Calculated properties

Calculations on InBi₃Se₆ (R-3m) (ordered R-3m structure with 0% unlike-atom pairs) with r2SCAN+D3(BJ) yield a ΔE_f of -0.49 eV per atom.
In experiments on TaS2 (P63/mmc), the formation enthalpy is -354 kJ/mol (powder, Kubaschewski's thermochemical tables). Calculations on 2H-tantalum disulfide with optB86b-vdW (remark: doubtful: it includes the strain energy of another functional's geometry) yield a ΔE_f of -1.22 eV per atom.
Experiment gives SiO2 (cristobalite) a formation enthalpy of -909.5 kJ/mol, or -3.142 eV/atom (298 K, marked uncertain). Calculations on silica (C2/m) with SevenNet-0 (machine-learned potential) yield a ΔE_f of -2.84 eV per atom.
In the lab, Cr2Ta (Fd-3m) shows a formation enthalpy of -26.99 kJ/mol (298 K, heat capacity combined with earlier thermochemical measurements). With RPA@r2SCAN, we obtain for cubic Laves phase Cr₂Ta a ΔE_f of -0.13 eV per atom.
Calculations on GaCu₂RhSc₄ (R-3m) with r2SCAN yield a ΔE_f of -0.60 eV per atom.
With HSE06, we obtain for Cs₂SCl₄Br₂ (I4/mmm) a ΔE_f of -0.98 eV per atom.
Calculations on Ta5C4N (R-3m) with r2SCAN yield a ΔE_f of -0.80 eV per atom.
Calculations on NaBSe₂ (I-42d) with r2SCAN yield a ΔE_f of -0.62 eV per atom.
With MS-B86bl, we obtain for Zn₂Ni₃Y₃N₂ (R-3m) (remark: doubtful: it includes the strain energy of another functional's geometry) a ΔE_f of -0.32 eV per atom.
With HSE06, we obtain for Cs2Rb2HgSb2 (R-3m) a ΔE_f of -0.52 eV per atom.
With vdW-DF-cx, we obtain for OsCdBr₆ (R-3) a ΔE_f of -0.58 eV per atom.
With r2SCAN+rVV10, we obtain for Zr4NiIrGe2Si2 (Cm) (remark: doubtful: it includes the strain energy of another functional's geometry) a ΔE_f of -0.99 eV per atom.
With rev-vdW-DF2, we obtain for SnGe7Se4Te4 (Pm) a ΔE_f of -0.16 eV per atom.
With AM05, we obtain for Pb3SnSe2Te2 (P4/mmm) (remark: doubtful: it includes the strain energy of another functional's geometry) a ΔE_f of -0.44 eV per atom.
Calculations on LaZnSb (P63/mmc) with LDA (remark: doubtful: it includes the strain energy of another functional's geometry) yield a ΔE_f of -0.72 eV per atom.
Calculations on AlLa₄SiNO₈ (P2₁/c) with r2SCAN yield a ΔE_f of -3.38 eV per atom.
With r2SCAN, we obtain for Cu₃FrS₂ (P-3m1) a ΔE_f of -0.61 eV per atom.
With HSE06, we obtain for Pd2Au2Al (I4/mmm) (remark: doubtful: it includes the strain energy of another functional's geometry) a ΔE_f of -0.60 eV per atom.
With MS1, we obtain for Fe2NiSi (P4/mmm) a ΔE_f of -0.30 eV per atom.
With PBEsol, we obtain for Ta2VMo5 (I4/mmm) a ΔE_f of -0.14 eV per atom.
Calculations on AlAgMgSe₃ (Cc) with r2SCAN yield a ΔE_f of -0.97 eV per atom.
Calculations on AlV₃N₂ (P6₃/mmc) with SevenNet-l3i5 (machine-learned potential) yield a ΔE_f of -0.86 eV per atom.
With r2SCAN, we obtain for Ru2NiSnSi2 (P4/mmm) a ΔE_f of -0.31 eV per atom.
Calculations on Zr₃SiO₈ (I-42m) with vdW-DF yield a ΔE_f of -3.42 eV per atom.
Calculations on Sr₂Ba₂Sb₂O (I4/mmm) with N12 yield a ΔE_f of -1.44 eV per atom.
With PET-MAD-S 1.6 (machine-learned potential), we obtain for Sn₂PdBa (Pnma) a ΔE_f of -0.64 eV per atom.
Calculations on SnMgP₂O₈ (C2/m) with MACE-MPA-0 (machine-learned potential) yield a ΔE_f of -2.39 eV per atom.
Calculations on MgCoGe (P4/nmm) with RPA@r2SCAN (remark: doubtful: it includes the strain energy of another functional's geometry) yield a ΔE_f of -0.26 eV per atom.
Calculations on Sn₃In₂S₃Te₃ (R3m) with HSE06 (remark: doubtful: it includes the strain energy of another functional's geometry) yield a ΔE_f of -0.32 eV per atom.
With PET-OMAD-S (machine-learned potential), we obtain for BeCu2SiS4 (Ama2) a ΔE_f of -0.64 eV per atom.
Calculations on hexagonal Pd₂Ge with r2SCAN+rVV10 yield a ΔE_f of -0.54 eV per atom.
Calculations on AcCsS₂ (P6₃/mmc) with PBEsol yield a ΔE_f of -1.90 eV per atom.